Task: estimate the optB88-vdW result for ordered MoS0.5Te1.5 (#44).
Answer: calculated band gap 0.37 eV

Task: estimate the HSE06@PBE result for InGaP2 (P3m1).
Answer: calculated band gap 1.38 eV
Experiment gives Ga0.5In0.5P (alloy, F-43m) a band gap of 1.98 eV.

Q: What does LDA (VWN) give for the molybdenum zirconium nitride MoZr2N3 (#164)?
A: The calculated band gap is 0.00 eV.

Task: estimate the LAK result for gallium(III) arsenide (#166) (lattice parameters set to GaP values).
Answer: calculated band gap 0.75 eV
Experimentally, unstrained GaAs (F-43m) has a band gap of 1.4 eV (300 K).

Q: What does HSEsol give for wurtzite boron phosphide?
A: The calculated band gap is 1.56 eV.
In experiments on BP (adamantine, F-43m), the band gap is 2.0 eV (300 K).

Task: estimate the HSE03 result for CuNaH2O2 (#5).
Answer: calculated band gap 3.37 eV

Task: estimate the DFT (LDA) result for Ti3Cr3S (Cm) (+1.6% biaxial strain in the (010) plane).
Answer: calculated band gap 0.00 eV

Task: estimate the DFT (LDA) result for zinc blende Si0.5Ge0.5.
Answer: calculated band gap 0.50 eV
As measured, Si0.5Ge0.5 (alloy, amorphous) has an optical gap of 1.45 eV (film, hydrogenated a-Si,Ge:H, about 50 at.% Ge, glow discharge, Tauc plot).

Task: estimate the HSE06@PBE result for the sodium tin phosphide NaSnP (#186).
Answer: calculated band gap 1.16 eV
Measurements on it find a band gap of 0.95 eV (powder, diffuse reflectance).

Q: What does DFT (r2SCAN) give for SnSiO4 (R-3m)?
A: The calculated band gap is 3.54 eV.

Task: estimate the HSE06@PBE result for the potassium sodium silver selenide K2Na3Ag3Se4 (#8).
Answer: calculated band gap 1.76 eV

Task: estimate the WC result for the aluminum gallium oxide AlGaO3 (#161) (+3.6% (0001) biaxial strain).
Answer: calculated band gap 3.42 eV
Experimentally, AlGaO3 (alloy, R-3c) has a band gap of 6.45 eV (film, XPS energy-loss onset).